DFT results

When CuAl5 in P2/m is calculated with EAM (force field) (remark: without LO-TO splitting), the highest-frequency Γ mode without LO–TO splitting is 307 1/cm.
We ran PET-OMat-S+D3(BJ) (machine-learned potential) on Li2ZnScInSe4S in Cm and found that its G_Hill is 12.77 GPa, its Young's modulus (Voigt–Reuss–Hill average) is 34.71 GPa, its highest zone-center phonon frequency of the computed cell is 394.5 1/cm, its energy relative to the composition-weighted average of Li2ZnIn2Se4S and Li2ZnSc2Se4S in their Cm forms is -8.348 meV/atom, its Poisson's ratio from the Hill-averaged bulk and shear moduli is 0.358 and its speed of sound (longitudinal, polycrystalline) is 3.785 km/s.
When CuRh2Al in Fm-3m is calculated with LAK, the density of states within about 0.2 eV of the Fermi energy is 0.865 states/eV per atom and the mean Fermi speed is 4.047 10⁵ m/s.
When L12 Pt3Al (-3.6% equibiaxial strain in (001)) is calculated with LDA (remark: without LO-TO splitting), the highest-frequency Γ mode without LO–TO splitting is 258 1/cm.
We ran PBEsol on tetragonal rutile tin dioxide and found that its atomic volume is 12.2 Å^3/atom. When it is measured, the volume is 11.91 Å³/atom (diffraction).
When ordered Ca4Sn0.5Ge0.5P in I4/mmm is calculated with PET-OMat-S (machine-learned potential) (remark: without LO-TO splitting), the highest-frequency Γ mode without LO–TO splitting is 220 1/cm.
When CaC2-type barium peroxide (-0.75% uniaxial strain parallel to [110]) is calculated with PBEsol+D3(BJ), the strain energy is 0.516 meV/atom and the uniaxial stress (tension positive) is -1.232 GPa.
When SrPb2O2Br2 in C2/m is calculated with LDA, the computed bandgap energy is 2.30 eV.